First-principles data

trigonal ordered ZnTe0.25S0.25Se0.5 (P3m1), ε_biax = +1% in the (0001) plane | LDA | volume 22.2 Å³/atom
La3Ag (P63/mmc), at 3 GPa | r2SCAN | density of states within about 0.2 eV of the Fermi level 1.000 states/eV per atom
Cs2NaInCl6 (Fm-3m) | HSE06@PBE | computed smallest direct gap 4.557 eV; vs expt.: optical gap 4.9 eV (powder, UV-vis absorption)
Y2CdP2Br2 (R3m), -0.75% biaxial strain in the (0001) plane | PBE | energy relative to the unstrained cell 0.970 meV/atom | mean in-plane stress, positive in tension -0.629 GPa
Al2PSb (R3m), at 4 GPa | PBEsol | volume 23.3 Å³/atom
orthorhombic ZrO2 (Pbcn) | LDA | hole mass (harmonic mean over directions) 2.378 m_e
rhombohedral Ti2ScBiO6 (R3) | SevenNet-0 (machine-learned potential) (remark: doubtful: it relaxed to a cell whose proportions differ from the given one's by over 8%) | energy of formation -2.61 eV/atom
NbMo2CN2 (P-6m2), -1% biaxial strain in the (11-20) plane | LDA | density of states within about 0.2 eV of the Fermi level 0.275 states/eV per atom
Ta2NiSe5, free-standing 2D crystal | PBE | computed band gap 0.00 eV
hexagonal ZnS (P63mc), ε_biax = +3% in the (0001) plane | PBEsol | mean electron mass 0.16 m_e; vs expt.: unstrained ZnS (phase not stated): electron mass 0.28 m_e (300 K)
tetragonal TiVO4 (I-4m2), +3.6% strain applied along the [001] axis | PBEsol | net moment 0.17 μB/atom
CaCu2ZrSn2 (R3m) | SevenNet-l3i5 (machine-learned potential) | elastic constant C44 34.42 GPa | Poisson's ratio (Hill average) 0.307 | longitudinal speed of sound in a polycrystal 4.091 km/s | transverse speed of sound in a polycrystal 2.159 km/s | elastic Debye temperature 257.9 K